Computed values

Q: What does GLLB-SC give for a sheet of ZrPtSe4?
A: The calculated minimum vertical band gap is 0.949 eV.

Q: What does PET-OMAD-S (machine-learned potential) give for orthorhombic W2MoO9 (Cmmm)?
A: The bulk modulus K is 173 GPa.

Task: estimate the DFT (PBEsol) result for CO2 (P6322).
Answer: enthalpy of formation -0.79 eV per atom

Task: estimate the DFT (PBE) result for rhombohedral Fe2Co4InPb (R-3m).
Answer: largest local magnetic moment (spin contribution) 2.927 μ_B

Q: What does DFT (r2SCAN) give for cubic Mo4AlSe8 (F-43m)?
A: The net magnetic moment μ is 0.08 μB per atom.

When unstrained HfSiO4 (I41/amd) is measured, the volume is 10.73 Å³/atom (diffraction).
Q: What does DFT (PBE) give for orthorhombic HfSiO4 (Cmmm) ((001) in-plane biaxial strain of +2.4%)?
A: The V/N is 10.8 Å3/atom.

Task: estimate the r2SCAN+rVV10 result for monoclinic Ti2SiTe6 (C2/m) ((001) in-plane biaxial strain of +2%).
Answer: calculated band-gap energy 0.00 eV

Task: estimate the PET-OMat-S (machine-learned potential) result for trigonal TaSi5C6 (P3m1).
Answer: V/N 11.1 Å3/atom

Task: estimate the DFT (PBE) result for hexagonal SbNbBi2I2 (P-6m2) (remark: doubtful: it includes the strain energy of another functional's geometry).
Answer: enthalpy of formation 0.22 eV per atom

When YTaO4 (C2/c) is measured, the band gap is 5.0 eV (transmittance).
Task: estimate the HSE06@PBE result for M-YTaO4.
Answer: calculated band-gap energy 6.00 eV

Q: What does DFT (LDA) give for hexagonal AlB2As3 (P-6m2) (pressure: 2 GPa)?
A: The near-Fermi-level density of states (DOS, window half-width ≈ 0.4 eV) is 0.260 states/eV per atom.

Task: estimate the GW (G0W0@PBE) result for monoclinic AsB3O6 (C2) (uniaxial [001] strain of +3%).
Answer: calculated band-gap energy 6.77 eV